First-principles data

Compound, Symmetry, Case, Theory, Remark, Result, lab value
(21-31) HfTaSi surface, P-62m, -, r2SCAN, -, surface energy 2.43 J/m², -
Tb2PbO, P4/nmm, -, r2SCAN, 4f levels left out, calculated band gap 0.00 eV, -
(10-12) Na3Ge5SbO14 surface, P321, -, r2SCAN, -, surface energy 1.05 J/m², -
ZrCrGe, Pnma, -, r2SCAN, -, shear modulus 77 GPa; Young's modulus 190 GPa, -
Ti6N7, P-3m1, -, r2SCAN+rVV10, -, net moment 0.00 μB per atom, -
MgTe2O5, P4_2/nbc, ion: Mn2+, "a hybrid's calculation of manganese's light (HSE06 ΔSCF on r2SCAN+U's structure, scaled to measurement)", -, energy of Mn²⁺'s emission 1.6 eV, -
Ni7MnO8, Fm-3m, -, r2SCANh, -, density 6.69 g/cm³; energy above competing phases 7 meV/atom, -
Li12SiH16, I-43m, face: (1 1 0), r2SCAN, -, mean surface energy of the equilibrium shape 0.18 J/m²; share of the equilibrium shape on its main form of face 100 %; flatness of the equilibrium shape 1; elongation of the equilibrium shape 1; sphericity of the equilibrium shape 0.81; formation energy of a 5 nm particle -0.289 eV per atom, -
ordered Ge0.125Si0.875, R-3m, -, "the study of doping limits (r2SCAN, against HSE06's band edges)", -, n-type doping limit below the conduction-band bottom -1.21 eV; p-type doping limit above the valence-band top -1.59 eV, -
VNiB3, Cmcm, -, PBEsol, -, net moment 0.00 μB per atom, -
La2Sn2O7 (lanthanum stannate), Fd-3m, -, HSE06, -, calculated least direct gap 4.48 eV, "optical gap 3.93 eV (cubic, hydrothermal powder, 13 nm crystallites, from absorption edge, UV-vis diffuse reflectance)"
MgInAlTe4, I-4, -, r2SCAN+rVV10, -, net moment 0.00 μB per atom, -
CsBaCaH3S, P4/nmm, -, HSEsol, -, net moment 0.00 μB per atom, -
CoAl (cobalt aluminide), P2_13, (100) facet, r2SCAN, -, surface energy 2.09 J/m², -
BaSrMg2Ta2N6, P2_1/m, -, r2SCAN, -, net moment 0.00 μB per atom, -
Ti2AlGeSbTe, P-4m2, -, r2SCAN, -, energy of formation -0.49 eV per atom, -